Calculated properties

## CsV₂Br₆ (P-31m)
r2SCAN+rVV10 results
volume: 35 Å³/atom

## Li₃LaAs₂ (P-3m1)
r2SCANh results
volume: 19 Å³/atom

## LuSc₂N₃ (Immm)
HSE06 results
volume: 12 Å³/atom

## Mn₄Cu₂Ga₂N (P4/mmm)
r2SCAN results
volume: 13 Å³/atom

## ZrVSi (P4/nmm)
r2SCAN results
volume: 16 Å³/atom
experiment: volume = 16.41 Å³/atom (diffraction)

## YMoN3 (Pna21)
r2SCAN results
volume: 12 Å³/atom

## Pb₃CoSn₁₂Te₁₆ (R3m)
r2SCAN+rVV10 results
volume: 32 Å³/atom

## BaMg₂₆Se₂₇ (Fm-3m)
r2SCANh results
volume: 21 Å³/atom

## In₂BiAs (I-42d)
r2SCAN+rVV10 results
volume: 33 Å³/atom

## Ga2Hf5N3 (R-3m)
r2SCAN results
volume: 15 Å³/atom

## Sc₅SiTe₅ (C2/m)
r2SCAN+rVV10 results
volume: 26 Å³/atom

## ζ′-Au₅Sn
r2SCAN results
volume: 18 Å³/atom
experiment: volume = 17.88 Å³/atom (diffraction)

## K7Ca8Bi8MgCl48 (P1)
HSEsol results
volume: 31 Å³/atom

## Cu₃GeSe₄ (Pmn2₁)
r2SCAN results
volume: 21 Å³/atom

## TiGe₂O₆ (P-31m)
r2SCAN results
volume: 10 Å³/atom

## PbTi₂O₆ (C2/m)
r2SCAN+U results
volume: 12 Å³/atom